Simulation summary

Within PW91, Hf2Ti2AlN3 in #164 is found to have a density of states within about 0.4 eV of the Fermi level of 0.288 states/eV per atom.
Mg3Al2SnO8 in Cm was studied in GGA-PBEsol, where its mean electron mass equals 0.34 electron masses.
K2VNbO6 in #225 was studied in MACE-MPA-0 (machine-learned potential), where its volume equals 12.4 Å³ per atom.
Within GGA-PBEsol, NaRhGe3 in I4mm is found to have a density of states within about 0.2 eV of the Fermi level of 0.441 states/eV per atom, a Drude plasma energy (mean over directions) of 5.772 eV, a Drude plasma energy (in the basal plane) of 6.228 eV, a Drude plasma energy (along c) of 4.731 eV, a resistivity times mean free path, ρλ (mean over directions) of 11.19 10⁻¹⁶ Ω m² and a resistivity times mean free path, ρλ (in the basal plane) of 9.765 10⁻¹⁶ Ω m².
Within GGA-PBEsol, Cs2NaInCl6 in Fm-3m (+0.8% biaxial strain in the (001) plane) is found to have a lowest optical phonon at the zone centre (negative if imaginary) of 15.08 cm⁻¹, a mean electronic relative permittivity of 2.952, a long-wavelength refractive index (mean over directions) of 1.718 and a birefringence (extraordinary less ordinary index) of -0.001.
When MnB2 (P6/mmm) is measured, the volume is 7.92 Å³/atom (diffraction). Within GGA-PBEsol, manganese diboride in #191 is found to have a volume of 7.5 Å³ per atom.
Within LDA, silver (+3.6% [110] uniaxial strain) (remark: doubtful) is found to have an energy relative to the unstrained cell of 5.701 meV/atom.
Ga5AlN6 in #157 (biaxial ε∥ = +1.5%, (0001) plane) was studied in r²SCAN, where its lowest optical phonon at the zone centre (negative if imaginary) equals 152.8 cm⁻¹, its mean electronic relative permittivity equals 5.260 and its long-wavelength refractive index (mean over directions) equals 2.293.
ordered Mg0.6Zn0.4O in #166 was studied in PBE+U, where its calculated band gap equals 2.85 eV.
Within LDA, ordered W0.5Mo0.5O3 in #74 is found to have a lattice constant a of 7.456 Å, a lattice constant b of 7.457 Å, a lattice constant c of 7.818 Å, a density of 5.742 g/cm³, a mean distance to the nearest neighbour of 1.811 Å and a shortest distance from W to its first shell of neighbours of 1.750 Å.
Within GGA-PBEsol, silver tantalate in #167 is found to have a bulk modulus of 197 GPa.
SrPbO2 in #123 was studied in GGA-PBEsol, where its bulk modulus equals 98 GPa.